HSE06@PBE predicts that an isolated sheet of GeSb2Se2Te2 (+1.5% biaxial strain in its plane) (remark: doubtful: the step to a band edge, which was taken from another method's bands, may not hold here) has an ionization energy of 6.1 eV.

SevenNet-l3i5 (machine-learned potential) gives tetragonal ordered Ti0.5Zr0.5C in #129 a lowest optical phonon at the zone centre (negative if imaginary) of 142.6 cm⁻¹.

PBE gives orthorhombic Cr4PtNi3Zn4 in #38 a largest spin moment on one atom of 3.320 μB.

HSE06@PBE gives an isolated sheet of WTe2 a calculated smallest direct gap of 1.529 eV.

PBEsol gives Pd3Ni3GeSi2 in P-6 (at 12 GPa) a density of states within about 0.2 eV of the Fermi level of 0.228 states/eV per atom.

LDA gives HfNiSn half-Heusler (-3% uniaxial strain along [111]) a volume of 18 Å³ per atom. When unstrained HfNiSn (F-43m) is measured, the volume is 18.76 Å³/atom (diffraction).

SevenNet-l3i5 (machine-learned potential) predicts that MgTi2O5 in Pmmn has a formation energy of -2.9 eV per atom. In the lab, MgTi2O5 (Cmcm) shows a formation enthalpy of -3.251 eV/atom (298 K, NIST-JANAF thermochemical tables).

AM05 gives K2PbO2 in Immm a volume of 23 Å³ per atom.